ordered Sn0.25Si0.75C (P-43m), biaxially strained by +1% in the (111) plane, cell otherwise fixed; GW (G0W0 from PBE); calculated smallest direct gap 2.396 eV
Cd1 Pb1 S1 Se1 (R3m); HSE; calculated smallest direct gap 1.504 eV
ordered Ga0.5Al0.5N (Pmn21), biaxially strained by +1.6% in the (001) plane, cell otherwise fixed; GGA-PBE; calculated smallest direct gap 2.565 eV
Ga6 In2 S3 Se5 (P3m1), at 1 gigapascals; PBE+D3(BJ); calculated smallest direct gap 0.774 eV
Mg3 S1 Se1 Te1 (P3m1), +1% [11-20] uniaxial strain, lateral dimensions fixed; DFT-LDA; calculated smallest direct gap 1.194 eV
Cl1 Li4 N1 (R-3m), biaxially strained by -3% in the (0001) plane, cell otherwise fixed; HSE06@PBE; calculated smallest direct gap 3.276 eV
Sc2GaN3 (P-3m1); GW (G0W0 from PBEsol); calculated smallest direct gap 3.064 eV
Hg1 Mg3 S2 Se2 (P3m1); HSE06@PBE; calculated smallest direct gap 2.106 eV
ordered GaP0.25As0.75 (Amm2); PBEsol+D3; calculated smallest direct gap 0.761 eV; vs experiment: GaP0.25As0.75 (alloy, F-43m): band gap = 1.72 eV (film, photoluminescence)
H2CdO2, sheet, -2% biaxial strain in its plane; GGA-PBEsol; calculated smallest direct gap 2.183 eV
Al1 N6 Sc3 Y2 (C2/m), at 5 gigapascals; WC (remark: doubtful: the gap is so narrow that the bands may be crossed or inverted); calculated smallest direct gap 0.947 eV
Ba1 O6 Pb1 Zr2 (Pmm2), -1.5% uniaxial strain parallel to [001]; HSE06@PBE; calculated smallest direct gap 4.891 eV
cubic barium difluoride; GW (G0W0 from PBE); calculated smallest direct gap 9.551 eV; vs experiment: smallest direct gap = 11.0 eV (fluorite, single crystal, Γ15-Γ1 interband transition, above exciton peak, reflection spectra)
cubic strontium hafnium oxide (Pm-3m); r²SCAN; calculated smallest direct gap 4.668 eV; vs experiment: SrHfO3 (Pnma): band gap = 6.1 eV (film, spectroscopic ellipsometry)
As6 Ga7 P1 (R3m); GGA-PBE; calculated smallest direct gap 0.303 eV
ordered MoS1.5Te0.5 (P-3m1); HSE06@PBE; calculated smallest direct gap 1.814 eV